{"compound": "Mo3CrN4", "space_group": "P-6m2", "system": "neutral Cr-on-Mo antisite (site 1 of 2), 32-atom cell", "method": "DFT (r2SCAN)", "remark": "doubtful", "DOS near E_F (about ±0.4 eV) [states/eV per atom]": 0.553}
{"compound": "ordered Ge0.25Si0.75", "space_group": "P-6m2", "system": "phosphorus dopant on a silicon site (PSi) (site 3 of 3), 16.7% P", "method": "DFT (PBEsol)", "remark": "doubtful", "net spin magnetic moment per cell [μ_B]": 0.122, "largest atomic spin magnetic moment [μ_B]": 0.018}
{"compound": "NaGdO2", "space_group": "I41/amd", "system": "(001) surface, 5.3 Å film", "method": "DFT (PBE)", "magnetic moment per atom [μB/atom]": 1.75}
{"compound": "ordered Ga0.5Al0.5N(11-20) surface", "space_group": "P3m1", "system": "9.5 Å film", "method": "DFT-LDA", "electron affinity (EA) [eV]": 3.91}
{"compound": "eta2-AlCu", "method": "DFT (PBE)", "minimum nearest-neighbour distance [Å]": 2.410}
{"compound": "Ge6Si", "space_group": "Cm", "system": "arsenic dopant on a silicon site (AsSi) (site 2 of 2), 1 in 6", "method": "DFT (PBE)", "remark": "doubtful", "ΔE_sub [eV]": 0.15}
{"compound": "B1 zirconium nitride", "system": "neutral zirconium vacancy defect (VZr), 54-atom cell", "method": "DFT (PBEsol)", "average nearest-neighbor outward relaxation at the defect site [Å]": 0.081, "maximum host-atom displacement [Å]": 0.081}
{"compound": "GaBBi2", "space_group": "P3m1", "method": "DFT (r2SCAN)", "DOS near E_F (about ±0.4 eV) [states/eV per atom]": 0.198}
{"compound": "InGa2Al3N6", "space_group": "Cm", "system": "neutral nitrogen vacancy defect (VN) (site 2 of 6), 36-atom cell", "method": "r²SCAN+D3(BJ)", "remark": "doubtful: the moment doesn't fit the electron count, so bands are partly filled on this k-mesh", "net spin magnetic moment per cell [μ_B]": 0.554, "largest atomic spin magnetic moment [μ_B]": 0.033}
{"compound": "NbMoAs2", "space_group": "P-6m2", "system": "(11-20) surface, 6.3 Å film", "method": "DFT (PBEsol)", "E_surf [J/m²]": 1.21}
{"compound": "In", "space_group": "P63/mmc", "system": "(0001) surface, 5.5 Å film", "method": "DFT (PBE)", "E_vac − E_F [eV]": 3.93, "lab value": "In (tetragonal, In type, I4/mmm): work function 4.08 eV"}
{"compound": "ordered Sn0.3Ge0.3Si0.4", "space_group": "Cm", "system": "neutral silicon-on-germanium antisite defect (SiGe) (next to 1 Ge and 3 Si), 30-atom cell, from the pure elements", "method": "DFT (PBE)", "remark": "doubtful", "ΔE_f [eV]": 0.13}
{"compound": "C (carbon)", "space_group": "Fd-3m", "system": "(111) slab, 18.6 Å film, hydrogen-capped", "method": "DFT (PBE)", "VBM depth below vacuum [eV]": 3.44}
{"compound": "FeB-type HfSi", "space_group": "Pnma", "method": "SCAN", "remark": "doubtful: it includes the strain energy of another functional's geometry", "formation energy from the elements [eV per atom]": -0.81, "lab value": "formation enthalpy -142 kJ/mol (298 K)"}
{"compound": "NiCu(110) surface", "space_group": "C2/m", "system": "4.8 Å film", "method": "DFT (PBE)", "mean distance to the closest neighbouring atom [Å]": 2.407, "slab thickness between the outermost nuclei [Å]": 3.823, "minimum nearest-neighbour distance [Å]": 2.365}
{"compound": "AuInSn", "space_group": "C2/m", "method": "DFT (PBE)", "minimum nearest-neighbour distance [Å]": 2.858}
{"compound": "W2Ta(10-10) surface", "space_group": "P-3m1", "system": "3.9 Å film", "method": "DFT (r2SCAN)", "DOS near E_F (about ±0.2 eV) [states/eV per atom]": 1.087}
{"compound": "BaPtSb", "space_group": "P-6m2", "method": "PET-MAD-S 1.6 (machine-learned potential)", "V/N [Å3/atom]": 29.8}
{"compound": "Zn3S2Se(010) surface", "space_group": "Imm2", "system": "11.6 Å film", "method": "DFT (PBEsol)", "E_surf [J/m²]": 0.53}
{"compound": "Sr2MgB2O6(100) surface", "space_group": "C2/m", "system": "7.9 Å film", "method": "PBE0@PBE", "VBM depth below vacuum [eV]": 6.16}
{"compound": "monoclinic gallium oxide", "method": "LAK", "remark": "doubtful: it includes the strain energy of another functional's geometry", "formation energy from the elements [eV per atom]": -2.20, "lab value": "formation enthalpy -1089.1 kJ/mol (β, monoclinic)"}
{"compound": "Fe2CoNi", "space_group": "P4/mmm", "system": "gallium dopant on a cobalt site (GaCo), 12.5% Ga", "method": "DFT-LDA", "DOS near E_F (about ±0.4 eV) [states/eV per atom]": 1.275, "electron spin polarization in an energy window around E_F [%]": 2.44, "net spin magnetic moment per cell [μ_B]": 46.71, "largest atomic spin magnetic moment [μ_B]": 2.160}
{"compound": "SrAlSi", "space_group": "P-6m2", "system": "Bi substituting for Si, 1 in 8", "method": "DFT (r2SCAN)", "DOS near E_F (about ±0.4 eV) [states/eV per atom]": 0.393}
{"compound": "InAlPSb", "space_group": "P3m1", "method": "DFT (PBE)", "remark": "doubtful: the gap is so narrow that the bands may be crossed or inverted", "computed E_gap [eV]": 0.12}
{"compound": "Cs2PbSnCl6", "space_group": "P4/mmm", "method": "DFT (PBEsol)", "computed E_gap [eV]": 1.33}
{"compound": "InGaAlN3(11-20) surface", "space_group": "P3m1", "system": "4.9 Å film", "method": "DFT-LDA", "remark": "doubtful: it includes the strain energy of another functional's geometry", "E_surf [J/m²]": 1.88}
{"compound": "Cd5SSe2Te2(11-20) surface", "space_group": "R3m", "system": "8.9 Å film", "method": "DFT (PBE)", "electron affinity (EA) [eV]": 4.24}
{"compound": "NbC (niobium carbide)", "space_group": "F-43m", "system": "(110) slab, 6.8 Å film", "method": "DFT (PBE)", "E_vac − E_F [eV]": 3.93, "lab value": "NbC (Fm-3m): work function 4.02 eV (298 K)"}
{"compound": "rhombohedral tungsten disulfide", "system": "ultrathin sheet, 2 layers", "method": "HSE06@PBE", "remark": "doubtful", "VBM depth below vacuum [eV]": 5.41, "lab value": "WS2 (R3m): ionisation energy 5.74 eV (film, 1 layer)"}
{"compound": "Na10In2Se3S5", "space_group": "P1", "method": "DFT (PBEsol)", "average distance from Se to its 6 nearest neighbors [Å]": 2.889}
{"compound": "HfC (hafnium carbide)", "space_group": "I4/mmm", "method": "SevenNet-0 (machine-learned potential)", "V/N [Å3/atom]": 12.6}
{"compound": "SnGeS2Se2", "system": "ultrathin sheet", "method": "MS2", "remark": "doubtful", "electron affinity (EA) [eV]": 5.69}